Simulation summary

PBEsol run on zirconium(III) nitride (P6_3/mmc, hexagonal) finished: cell parameter a = 3.171 Å, lattice constant c = 5.644 Å, D_calc = 7.112 g/cc, mean NN distance = 2.311 Å, minimum nearest-neighbour distance = 2.311 Å [observed: ZrN (Fm-3m): density 7.32 g/cm³ (theoretical density)]
PBEsol run on ZrTiSi4 (F222) finished: cell parameter a = 4.922 Å, b = 8.418 Å, lattice constant c = 8.726 Å
PBE run on calcium difluoride (Pnma, orthorhombic) finished: cell parameter a = 6.012 Å, b = 3.645 Å, lattice constant c = 7.081 Å, D_calc = 3.342 g/cc, mean NN distance = 2.337 Å, minimum nearest-neighbour distance = 2.333 Å [observed: a = 6.018, b = 3.614, c = 7.023 Å (single crystal, single-crystal X-ray diffraction, on the paper's own axes); CaF2 (fluorite, Fm-3m): density 3.2 g/cm³]
PBEsol run on Hf3C2N (I4/mmm, tetragonal), Zr incorporated on the Hf sublattice (Zr_Hf) (next to 2 C and 4 N), 1 in every 15 substituted finished: cell parameter a = 3.237 Å, lattice constant c = 13.74 Å, average distance from the impurity site to the 6 nearest atoms = 2.304 Å, lattice volume change on a per-atom basis = 0.246 %
PBE run on LiBaBi (P-62m), Cd substituting for Li, 16.7% Cd finished: cell parameter a = 8.401 Å, lattice constant c = 5.105 Å, average distance from the impurity site to the 12 nearest atoms = 3.640 Å, lattice volume change on a per-atom basis = 0.787 %
r²SCAN run on TiZr2HfSi4 (Pm, monoclinic), Nb incorporated on the Zr sublattice (Nb_Zr) (site 4 of 4), 25% Nb doping finished: cell parameter a = 6.788 Å, b = 3.736 Å, lattice constant c = 10.38 Å, average distance from the impurity site to the 7 nearest atoms = 2.712 Å, lattice volume change on a per-atom basis = -1.944 %
r2SCAN+D3(BJ) run on trigonal elemental selenium (P3_121, trigonal) finished: cell parameter a = 4.328 Å, lattice constant c = 5.019 Å [observed: a = 4.364, c = 4.959 Å (metallic, hexagonal A8, 298 K)]
PBE run on WNb (Cmmm) finished: cell parameter a = 3.236 Å, b = 4.559 Å, lattice constant c = 4.585 Å, D_calc = 13.59 g/cc, mean NN distance = 2.795 Å, minimum nearest-neighbour distance = 2.795 Å
PBE run on Ga3Al2As5 (R3m), Sn substituting for As (site 2 of 5), 6.67% Sn finished: cell parameter a = 4.084 Å, lattice constant c = 49.92 Å, average distance from the impurity site to the 4 nearest atoms = 2.604 Å, lattice volume change on a per-atom basis = 1.592 %
PBE run on alpha-caesium chloride (Pm-3m, cubic), Br incorporated on the Cl sublattice (Br_Cl), 1 in every 16 substituted finished: cell parameter a = 4.220 Å, average distance from the impurity site to the 8 nearest atoms = 3.701 Å, lattice volume change on a per-atom basis = 0.919 %
PBEsol run on In3Ga3As4Sb2 (P3m1), Ge substituting for Sb (next to 4 Ga), 1 in 6 finished: cell parameter a = 4.240 Å, lattice constant c = 20.86 Å, average distance from the impurity site to the 4 nearest atoms = 2.437 Å, lattice volume change on a per-atom basis = -1.510 %
PBE run on trinickel silicide (Pm-3m, cubic) finished: cell parameter a = 3.505 Å, D_calc = 7.871 g/cc, mean NN distance = 2.479 Å, minimum nearest-neighbour distance = 2.479 Å [observed: a = 3.5 Å (L1_2), density 7.857 g/cm³ (X-ray)]
r²SCAN run on double perovskite AlLiNa2H6, Ag incorporated on the Li sublattice (Ag_Li), 1 in every 4 substituted finished: cell parameter a = 7.348 Å, average distance from the impurity site to the 6 nearest atoms = 1.948 Å, lattice volume change on a per-atom basis = 3.514 %
PBE run on ZnMg3O4 (Cmmm, orthorhombic) finished: cell parameter a = 6.039 Å, b = 8.545 Å, lattice constant c = 3.025 Å
PBE run on InAu2Lu (Fm-3m, cubic), Mg incorporated on the In sublattice (Mg_In), 1 in every 8 substituted finished: cell parameter a = 6.924 Å, average distance from the impurity site to the 8 nearest atoms = 2.891 Å, lattice volume change on a per-atom basis = -0.323 %
PBE run on L12 ScPt3 (Pm-3m) finished: cell parameter a = 4.003 Å, D_calc = 16.31 g/cc, mean NN distance = 2.831 Å, minimum nearest-neighbour distance = 2.831 Å [observed: a = 3.958 Å (diffraction)]
PBE run on ZnCdSe2 (P-4m2, tetragonal) finished: cell parameter a = 4.200 Å, lattice constant c = 6.024 Å, D_calc = 5.247 g/cc, mean NN distance = 2.546 Å, average distance from Se to its 4 nearest neighbors = 2.587 Å
PBEsol run on GaSc2N3 (I4/mmm, tetragonal), Zn incorporated on the Ga sublattice (Zn_Ga), 1 in every 5 substituted finished: cell parameter a = 3.123 Å, lattice constant c = 13.23 Å, average distance from the impurity site to the 6 nearest atoms = 2.280 Å, lattice volume change on a per-atom basis = 0.412 %
PBE run on Ta3Al5 (Pmmm) finished: cell parameter a = 3.874 Å, b = 4.076 Å, lattice constant c = 8.303 Å
r²SCAN run on Pb4SeTe3 (P4/mmm), Sb substituting for Te (site 2 of 2), 16.7% Sb finished: cell parameter a = 4.537 Å, lattice constant c = 12.93 Å, average distance from the impurity site to the 6 nearest atoms = 3.234 Å, lattice volume change on a per-atom basis = -1.039 %
PBEsol run on AlIn2Sb3 (P3m1, trigonal) finished: cell parameter a = 4.521 Å, lattice constant c = 11.05 Å, D_calc = 5.280 g/cc, mean NN distance = 2.735 Å, minimum nearest-neighbour distance = 2.656 Å
PBEsol run on CoNi3Si4 (Pmn21), Ag substituting for Ni (next to 4 Ni and 6 Si), 8.33% Ag finished: cell parameter a = 3.274 Å, b = 10.34 Å, lattice constant c = 5.670 Å, average distance from the impurity site to the 10 nearest atoms = 2.580 Å, lattice volume change on a per-atom basis = 2.347 %
r²SCAN run on Ti3HfN4 (Cmmm, orthorhombic), O incorporated on the N sublattice (O_N) (next to 1 Hf and 5 Ti), 25% O doping finished: cell parameter a = 6.121 Å, b = 8.662 Å, lattice constant c = 3.082 Å, average distance from the impurity site to the 6 nearest atoms = 2.266 Å, lattice volume change on a per-atom basis = 1.295 %
PBE run on Nb2CN (Imm2) finished: cell parameter a = 3.007 Å, b = 5.735 Å, lattice constant c = 5.209 Å